DFT results

We ran MACE-MPA-0+D3(BJ) (machine-learned potential) on Y₄Al₃GaO₁₂ (P1̄, #2) and found that its volume is 11 Å³/atom. Measurements on undoped ZrSiO4 (I41/amd) find a band gap of 7.1 eV (estimate from synchrotron-excited luminescence spectra). When substitutional Ag on the Si site in zircon (ZrSiO₄) (on 1 of 6 sublattice sites) is calculated with mBJ, the computed widest gap near the Fermi level is 2.507 eV and the computed gap between filled and empty levels is 1.765 eV. We ran r²SCAN+D3(BJ) on a sheet of WSSe (Pmma) (4 layers) (remark: doubtful) and found that its mean electron mass is 0.45 m_e. When NaAgIn₂Te₄ (I4̄2m, #121) is calculated with r²SCAN+rVV10, the energy of formation is -0.5 eV/atom. We ran r2SCAN on substitutional Ge on the In site (site 1 of 2) in Na₃InP₂ (P2₁/c, #14) (on 1 of 8 sublattice sites) (remark: doubtful) and found that its substitution energy is 1.2 eV. We ran PBEsol on Mn substituting for Nb (site 1 of 3) in Nb5Mo (P4/mmm) (1 in 20) and found that its substitution energy is 0.0 eV. When substitutional Ge on the Si site in LaRh₆Si₃Sb (P6̄m2, #187) (on 1 of 9 sublattice sites) is calculated with PBEsol, the substitution energy is 0.5 eV. When Hf₃Sn₅B₄N₄ (Cm, #8) is calculated with MS0 (remark: doubtful: it includes the strain energy of another functional's geometry), the energy of mixing from Hf2BN and Sn2BN in the Cmcm structure is 36.75 meV/atom. When the (11-20) surface of Fe3Ni5 (R3m) (6.2 Å film) is calculated with PBEsol, the mean distance to the nearest neighbour is 2.370 Å, the distance between the film's outermost nuclei is 5.070 Å and the shortest distance between two atoms is 2.327 Å. We ran HSE06 on the (111) surface of Y₆In₂C (Fm3̄m, #225) (5.6 Å thick film) and found that its work function is 3.7 eV. When CsNpCuS3 (Cmcm) is measured, a = 3.964, b = 15.162, c = 10.203 Å (single crystal, 100 K, single-crystal X-ray diffraction, on the paper's own axes). When CsNpCuS3 (Cmcm) is calculated with PBEsol, the lattice constant a is 3.921 Å, the lattice constant b is 15.11 Å and the lattice constant c is 10.07 Å. When substitutional Sn on the Al site (3-fold site) in BaSr₄InAl₅ (P6̄m2, #187) (on 1 of 20 sublattice sites) is calculated with HSE06, the density of states within about 0.4 eV of the Fermi level is 0.483 states/eV per atom.